Task: estimate the DFT-r2SCAN result for hcp copper [No. 194].
Answer: elastic constant C13 99.99 GPa, elastic constant C33 285.8 GPa, elastic constant C44 45.52 GPa, Poisson's ratio (Hill) 0.350, polycrystalline P-wave velocity 5.045 km s⁻¹ and transverse wave speed cT in a polycrystalline solid 2.421 km s⁻¹
When Cu (Fm-3m) is measured, the Poisson's ratio is 0.36 (commercially pure), the longitudinal speed of sound is 4760 m/s (298 K, annealed) and the transverse speed of sound is 2.33 km/s (polycrystal).

Q: What does DFT (LDA) give for ordered Hf₀.₅Ti₀.₅N [No. 123]?
A: The elastic constant C13 is 115.9 GPa, the elastic constant C33 is 689.0 GPa, the elastic constant C44 is 146.0 GPa, the Poisson's ratio (Hill) is 0.243, the polycrystalline P-wave velocity is 7.388 km s⁻¹ and the transverse wave speed cT in a polycrystalline solid is 4.307 km s⁻¹.

Task: estimate the DFT (LDA) result for ordered Sc₀.₅In₀.₅N [No. 166].
Answer: elastic constant C13 112.1 GPa, elastic constant C33 376.6 GPa and elastic constant C44 90.06 GPa

Q: What does DFT-PBE give for ordered Zr₀.₅Hf₀.₅N [No. 123]?
A: The elastic constant C13 is 112.9 GPa, the elastic constant C33 is 562.0 GPa, the elastic constant C44 is 117.4 GPa, the Poisson's ratio (Hill) is 0.253, the polycrystalline P-wave velocity is 6.687 km s⁻¹ and the transverse wave speed cT in a polycrystalline solid is 3.843 km s⁻¹.

Task: estimate the DFT-PBEsol result for anti-Ruddlesden-Popper Sr₄Sb₂O [No. 139].
Answer: elastic constant C13 23.95 GPa, elastic constant C33 79.58 GPa, elastic constant C44 24.86 GPa, Poisson's ratio (Hill) 0.230, polycrystalline P-wave velocity 4.183 km s⁻¹ and transverse wave speed cT in a polycrystalline solid 2.476 km s⁻¹

Q: What does DFT (LDA) give for ordered CdS₀.₅Te₀.₅ [No. 166]?
A: The elastic constant C13 is 55.48 GPa, the elastic constant C33 is 106.2 GPa, the elastic constant C44 is 36.62 GPa, the Poisson's ratio (Hill) is 0.323, the polycrystalline P-wave velocity is 3.989 km s⁻¹ and the transverse wave speed cT in a polycrystalline solid is 2.041 km s⁻¹.

Task: estimate the DFT-r2SCAN result for TiAlN2 [P4/mmm].
Answer: elastic constant C13 166.1 GPa, elastic constant C33 457.2 GPa and elastic constant C44 213.0 GPa

Q: What does DFT-PBEsol give for Al₅InP₆ [No. 156]?
A: The elastic constant C13 is 45.29 GPa, the elastic constant C33 is 159.8 GPa, the elastic constant C44 is 37.75 GPa, the Poisson's ratio (Hill) is 0.279, the hardness (Vickers, empirical estimate) is 6.496 GPa and the polycrystalline P-wave velocity is 7.033 km s⁻¹.

Task: estimate the PBE+D3(BJ) result for ordered AlSe₀.₇₅S₀.₂₅ [No. 156].
Answer: elastic constant C13 9.77 GPa, elastic constant C33 35.76 GPa and elastic constant C44 9.04 GPa

Q: What does PBE+D3(BJ) give for ordered AlTe₀.₂₅Se₀.₅S₀.₂₅ [No. 156]?
A: The elastic constant C13 is 10.02 GPa, the elastic constant C33 is 36.71 GPa, the elastic constant C44 is 9.20 GPa and the Poisson's ratio (Hill) is 0.247.

Task: estimate the DFT (LDA) result for Al₂CS [No. 156].
Answer: elastic constant C13 34.23 GPa, elastic constant C33 182.8 GPa, elastic constant C44 40.82 GPa, Poisson's ratio (Hill) 0.246, polycrystalline P-wave velocity 8.254 km s⁻¹ and transverse wave speed cT in a polycrystalline solid 4.791 km s⁻¹

Q: What does DFT-PBE give for ordered AlP₀.₇₅As₀.₂₅ [No. 160]?
A: The elastic constant C13 is 39.61 GPa, the elastic constant C33 is 156.6 GPa, the elastic constant C44 is 39.91 GPa, the Poisson's ratio (Hill) is 0.259, the hardness (Vickers, empirical estimate) is 6.832 GPa and the polycrystalline P-wave velocity is 7.225 km s⁻¹.

Task: estimate the DFT-PBEsol result for PbCaO2 [P-6m2].
Answer: elastic constant C13 56.49 GPa, elastic constant C33 247.9 GPa and elastic constant C44 31.80 GPa

Task: estimate the PBE+D3(BJ) result for Al2SeS [P-6m2].
Answer: elastic constant C13 9.67 GPa, elastic constant C33 37.79 GPa, elastic constant C44 8.96 GPa and Poisson's ratio (Hill) 0.249

Task: estimate the DFT-PBE result for Na₂HCl [No. 166].
Answer: elastic constant C13 11.51 GPa, elastic constant C33 42.32 GPa, elastic constant C44 13.91 GPa, Poisson's ratio (Hill) 0.261, polycrystalline P-wave velocity 4.620 km s⁻¹ and transverse wave speed cT in a polycrystalline solid 2.626 km s⁻¹

Q: What does DFT-PBEsol give for Al₃PAsSb [No. 156]?
A: The elastic constant C13 is 36.48 GPa, the elastic constant C33 is 134.9 GPa, the elastic constant C44 is 31.41 GPa, the Poisson's ratio (Hill) is 0.272, the hardness (Vickers, empirical estimate) is 5.494 GPa and the polycrystalline P-wave velocity is 5.724 km s⁻¹.